DFT results

At the r²SCAN level, hexagonal tungsten disulphide (WS2) (P63/mmc) shows a calculated smallest direct gap of 1.962 eV. Measurements on WS2 (P63/mmc) find a smallest direct gap of 2.0 eV (300 K, A exciton transition energy, exciton binding not added).

At the HSE level, the (010) surface of SnGeTe2 (Cm) (8.6 Å film) shows a calculated smallest direct gap of 0.945 eV.

At the DFT-LDA level, a slab model of the (010) surface of MgZn2S3 (slab thickness ca. 12 Å, Miller indices {110} in the underlying cubic lattice, Se substitution at the outermost S positions) shows a calculated smallest direct gap of 2.119 eV.

According to GGA-PBE, rhombohedral InGaMgO4(11-20) (R3m) (film thickness 8.4 Å) has a calculated smallest direct gap of 1.842 eV.

According to r²SCAN, the (001) surface of clinopyroxene MgGeO3 (C2/c) (10.3 Å film) has a calculated smallest direct gap of 2.621 eV. Experimentally, bulk MgGeO3 (Pbca) has an optical gap of 5.68 eV (polycrystal, 295 K, diffuse reflectance).

According to HSE06@PBE, a 2D sheet of monoclinic WTeS (C2/m) (2-layer slab) has a calculated smallest direct gap of 1.573 eV.

At the GGA-PBE level, trigonal ordered Mg0.5Zn0.5O(11-20) (P3m1) (film thickness 4.9 Å) shows a calculated smallest direct gap of 2.371 eV. In the lab, Mg0.5Zn0.5O (alloy, P63mc) shows a band gap of 4.5 eV (film).

At the HSE level, tetragonal ordered Na0.5Li0.5Cl(1 1 0) (P4/mmm) (film thickness 13.4 Å) shows a calculated smallest direct gap of 6.579 eV.

According to PBE0+D3(BJ), a 2D sheet of monoclinic TlGa3Ge4Te4 (Cm) (1L) has a calculated smallest direct gap of 1.784 eV.

According to HSE, the (11-20) surface of InGaSb2 (P3m1) (8.9 Å film) has a calculated smallest direct gap of 1.741 eV. Experimentally, bulk Ga0.5In0.5Sb (alloy, F-43m) has a band gap of 0.43 eV.

According to optB88-vdW, monoclinic ordered Ge0.25Si0.75(1 0 0) (P2/m) (19.2-Å-thick slab passivated with hydrogen) has a calculated smallest direct gap of 0.941 eV.

At the GGA-PBEsol level, the (11-20) facet of rhombohedral scandium(III) oxide (Sc2O3) (R3m) (film thickness 5.1 Å) shows a calculated smallest direct gap of 3.839 eV. When bulk Sc2O3 (Ia-3) is measured, the band gap is 6.3 eV.

At the r2SCAN+D3(BJ) level, rhombohedral Al4P2AsSb (R3m) shows a calculated smallest direct gap of 1.034 eV.

According to HSE06@PBE, rhombohedral LiGaAsI(11-20) (R3m) (film thickness 12.4 Å) has a calculated smallest direct gap of 1.730 eV.

At the GGA-PBEsol level, trigonal ordered In0.5Ga0.5N (P3m1) shows a calculated smallest direct gap of 0.334 eV. As measured, In0.5Ga0.5N (alloy, wurtzite, P63mc) has a band gap of 1.75 eV (film, 295 K, optical absorption).

According to DFT-LDA, orthorhombic In2AlN3(1 0 0) (Cmc21) (film thickness 15.3 Å) has a calculated smallest direct gap of 0.876 eV.